Simulation summary

compound & space group & case & functional & remark & calculated band gap [eV] & expt. \\
\hline
Mg$_{2}$ScPd$_{2}$ & No. 12 & +0.8% [001] uniaxial strain & hybrid DFT (HSE06) & - & 0.00 & - \\
GeV$_{2}$C$_{2}$Sn & No. 156 & - & hybrid DFT (HSE06) & - & 0.00 & - \\
Li$_{4}$CaP$_{2}$ & No. 166 & - & DFT (r2SCAN) & - & 1.46 & - \\
B$_{3}$GaAlSb$_{5}$ & No. 160 & - & HSEsol+SOC & doubtful: the gap is so narrow that the bands may be crossed or inverted & 0.12 & - \\
NaInTe2 & I-42d & - & r²SCANh & - & 2.29 & - \\
Lu$_{2}$YAlO$_{6}$ & No. 148 & - & DD-r²SCANH & - & 6.64 & - \\
Mn$_{2}$GeS$_{4}$ & No. 121 & - & PBEsol+DMFT & - & 1.60 & - \\
NiAs-type AlAs & P63/mmc & +2% uniaxial strain along [0001], other dimensions held & hybrid DFT (HSE06) & - & 0.00 & unstrained AlAs (F-43m): band gap 2.16 eV \\
Hf$_{2}$ZrCN$_{2}$ & No. 156 & - & hybrid DFT (HSE06) & - & 0.00 & - \\
2H-CrS$_{2}$ & No. 194 & - & hybrid DFT (HSE06) & - & 0.95 & - \\
Ag2Sb & Fm-3m & on the lattice of Rh2Sb & WC & - & 0.00 & - \\
Ag2 Be1 Pb1 S4 & I-4 & - & DFT (PBEsol) & doubtful: the gap is so narrow that the bands may be crossed or inverted & 0.08 & - \\
W$_{2}$TiSiC$_{4}$ & No. 156 & biaxially strained by +1% in the (0001) plane & DFT (PBEsol) & - & 0.00 & - \\
MoZn$_{3}$ & No. 25 & - & hybrid DFT (HSE06) & - & 0.00 & - \\
high-temperature tetragonal NbPO$_{5}$ & - & biaxially strained by +0.8% in the (100) plane & MS1 & - & 3.74 & - \\
BeO & No. 136 & +4.5% [100] uniaxial strain & HISS & - & 10.09 & unstrained BeO (P63mc): band gap 10.4 eV \\
MgZn$_{5}$Se$_{6}$ & No. 156 & - & DFT (LDA) & - & 1.54 & - \\
Be$_{5}$Pt & No. 216 & - & DFT (r2SCAN) & doubtful: the gap is so narrow that the bands may be crossed or inverted & 0.12 & - \\
Sr$_{3}$Zn$_{3}$Bi$_{2}$AsH$_{3}$ & No. 146 & - & r²SCAN+SOC & - & 0.78 & - \\
Sn$_{2}$Mg$_{2}$S$_{3}$Se & No. 25 & - & hybrid DFT (HSE06) & - & 0.81 & - \\
MgCdZn$_{4}$Te$_{6}$ & No. 25 & - & hybrid DFT (HSE06) & - & 2.11 & - \\
BeCd3S2Se2 & R3m & - & OFR2 & - & 1.04 & - \\
Na$_{2}$PdS$_{2}$ & No. 71 & - & DFT (r2SCAN) & - & 0.76 & - \\
KRbMg$_{3}$GeP$_{4}$ & No. 3 & +2.4% uniaxial deformation along [001], cell otherwise fixed & MGGAC & - & 1.71 & - \\